Simulation summary

When MgMoO4 (C2/m) is measured, the static permittivity is 7 (polycrystal, microwave measurement). DFT-PBEsol predicts that wolframite-type MgMoO4 (P2/c) has a static permittivity of 15.
DFT-PBEsol gives Ca3Zn3BiAs2H3 (R3) (in the Ca3Zn3BiSb2H3 lattice) (remark: doubtful) a static permittivity of 30.
DFT-r2SCAN predicts that Ba3Sc2S6 (I4/mmm) has a static permittivity of 17.
DFT-r2SCAN gives ordered AgHgPSe2.5S1.5 (P1) a static permittivity of 14.
DFT-PBEsol gives Cs2Bi2O5 (P1) a static permittivity of 14.
DFT-r2SCAN predicts that Cs5H3F2 (C2/m) has a static permittivity of 9.
DFT-PBEsol predicts that In2Ga3AlP6 (P-4m2) (remark: doubtful) has a static permittivity of 13.
DFT-r2SCAN predicts that Ag3TiF7 (Cm) has a static permittivity of 13.
DFT-PBEsol predicts that BaCaC4N4S4 (C2) has a static permittivity of 8.
DFT-r2SCAN predicts that cesium strontium iodide (Cmcm) has a static permittivity of 6.
DFT-PBEsol predicts that CdThF6 (Fm-3m) has a static permittivity of 6.
DFT-r2SCAN predicts that TeS2 (Fdd2) has a static permittivity of 30.
DFT-r2SCAN predicts that BaPbBO3Br (P3) (+2.4% biaxial strain in (0001), no Poisson relaxation) has a static permittivity of 9.
DFT-PBEsol predicts that RbNa2BN2 (I4/mmm) has a static permittivity of 10.
DFT-r2SCAN gives ordered Cs0.5RbK0.5S (P-4m2) (uniaxial [100] strain of +3.6%) a static permittivity of 6.
Experiment gives Sr2P2O7 (α, Pnma) a static permittivity of 7.1 (ceramic, at microwave frequency). r²SCAN+D4 gives strontium diphosphate (C2/m) a static permittivity of 8.
DFT-PBEsol predicts that ordered Ca0.25Sr0.75S (P4/mmm) ((100) in-plane biaxial strain of +1.5%) has a static permittivity of 13.
DFT-r2SCAN gives Li4OBr2 (I4/mmm) a static permittivity of 12.
DFT-r2SCAN gives ordered CuAlSe0.5S1.5 (Pm) a static permittivity of 5.
DFT-r2SCAN predicts that Na4AuI2Cl (P2/m) has a static permittivity of 8.
DFT-PBEsol predicts that CdB2O4 (Cccm) (+1.6% uniaxial strain along [100]) has a static permittivity of 11.
DFT-PBEsol predicts that Li2MgSnSe3S (P1) has a static permittivity of 8.
DFT-r2SCAN gives BaScGeF (P4/nmm) (-1% biaxial strain in the (110) plane) (remark: doubtful) a static permittivity of 18.
Experimentally, Mg2SiO4 (forsterite, Pnma) at ambient pressure has a static permittivity of 6.2 (298 K). DFT-PBEsol predicts that magnesium orthosilicate (Cmc2_1) (P = 15 GPa) has a static permittivity of 12.
DFT-r2SCAN gives ordered BeZnTe0.5Se1.5 (Pm) ((100) in-plane biaxial strain of +2%) a static permittivity of 9.
DFT-PBEsol predicts that Na2PbSnCl6 (R3) has a static permittivity of 19.
DFT-PBEsol predicts that FrKBr2 (R-3m) has a static permittivity of 6.
DFT-PBEsol gives LuScS2O6ClF (Pm) a static permittivity of 10.
DFT-PBEsol gives MgHgZn2S4 (I-42m) a static permittivity of 10.
DFT-r2SCAN gives LiScSn2O6 (R3) a static permittivity of 14.
DFT-r2SCAN gives LaAuO2 (R-3m) (at 4 GPa) a static permittivity of 12.
DFT-PBEsol gives MgGeP2O8 (C2/m) (uniaxial [001] strain of -2%) a static permittivity of 9.